First-principles data

| compound | symmetry | case | functional | result | lab value |
|---|---|---|---|---|---|
| Hf₃NbAl₂C₂ | No. 156 | - | PBEsol | net magnetization 0.0 μB per atom | - |
| Pr₂ZnBi₄ | No. 115 | - | r²SCAN | bulk modulus B_0 56 GPa | - |
| Li4MgHg3 | Immm | - | r²SCAN | ρ_calc 7.42 g/cm3; energy relative to competing phases 26 meV atom⁻¹; density of states at the Fermi energy 0.27 per eV per atom | - |
| Lu2MnSe4 | Fd-3m | - | HSE06 | computed minimum direct band gap 2.17 eV | - |
| Be₂Ge₂AsP₃ | No. 5 | - | r²SCAN | rigidity modulus 68 GPa; Young's modulus 161 GPa | - |
| Cu₂In₂SeS₃ | No. 5 | - | HSE06 | Δn at 248 nm (HSE06 bands) 0.168; refractive index n at 248 nm from the HSE06 band structure 2.87 | - |
| zinc-blende ZnS | F-43m | - | r²SCAN+rVV10 | largest principal value of the r2SCAN BTE lattice thermal conductivity tensor at 300 K 38.61 W m-1 K-1 | - |
| CuSbS₃ | No. 148 | - | r²SCAN+D4 | volume 21 A^3/atom | - |
| RhSbSe | No. 198 | - | r²SCAN+D4 | volume 20 A^3/atom | - |
| VFe | No. 227 | - | r²SCAN | volume 13 A^3/atom | VFe (Pm-3m): volume = 12.32 Å³/atom (diffraction) |
| Y3ThMn4Si4 | P4mm | - | r²SCAN | rigidity modulus 64 GPa; Young's modulus 154 GPa | - |
| Hf3C2As | P63/mmc | wavelength: 550, thickness: 10 | r²SCAN | lowest plasma energy ħω_p over all polarisations 2.13 eV; middle principal plasma frequency normalised by the highest 1; reflectance at 550 nm 58 %; localised surface plasmon Q factor (−ε_1/ε_2) for 550 nm light 0.14; L* value 79; a* -5 | - |
| AgMg₂AlTe₄ | No. 121 | carriers: electrons | PBEsol, with HSE06's band energies | electron mobility along the highest-mobility axis (full matrix elements) 670 cm²/Vs; electron mobility perpendicular to the c axis in a tetragonal, trigonal or hexagonal crystal 670 cm²/Vs; c-axis electron mobility (tetragonal, trigonal or hexagonal) 650 cm²/Vs; weighted electron mobility μ(m*_DOS/m_e)^(3/2) 47 cm²/Vs; τ_m (electrons) 68 fs; abs(S) at n_e = 10¹⁸ cm⁻³ (same model) 240 uV/K | - |
| Zr₂TiN | No. 194 | - | r²SCAN | volume 17 A^3/atom | - |
| Mg₅In₂ | No. 72 | - | r²SCAN | bulk modulus B_0 45 GPa | - |
| Cu₂MnAl Heusler alloy | - | - | r²SCAN, quasi-harmonic to first order | r²SCAN orientation-averaged coefficient of linear thermal expansion at 300 K 14.41 ppm/K; average linear thermal expansion coefficient from 300 to 1000 K calculated with r2SCAN 15.3 ppm/K; average Grüneisen parameter at 300 K (r2SCAN) 1.84; r2SCAN thermal pressure coefficient at 300 K 5.49 MPa/K | - |
| CdZn4Se5 | I-4 | (130) surface | r²SCAN | surface energy γ 0.6 J/m^2 | - |
| Hf₃SiC₂ | No. 194 | (101̄0) surface plane | r²SCAN+rVV10 | surface energy γ 2.4 J/m^2 | - |
| CaMgPd | No. 62 | - | r²SCAN | bulk modulus B_0 55 GPa | - |
| Ca₄GeO₆ | No. 167 | - | r²SCAN | E_f -2.9 eV/atom | - |
| Ag₂Se | No. 62 | - | HSE06 | highest zone-centre vibrational wavenumber from HSE06, excluding the LO shift 168 cm⁻¹ | - |
| MgTiN₂ | No. 166 | - | r²SCAN with the gap of HSE06, with independent particles | n_max at 1310 nm 3.16 | - |
| CuZr₄S₈ | No. 216 | (3 1 1) surface plane | r²SCAN | surface energy γ 0.7 J/m^2 | - |
| Na₃Ga₃Te₂O₁₂ garnet | - | - | r²SCANh | computed minimum direct band gap 3.88 eV; ρ_calc 5.13 g/cm3; energy relative to competing phases -35 meV atom⁻¹ | - |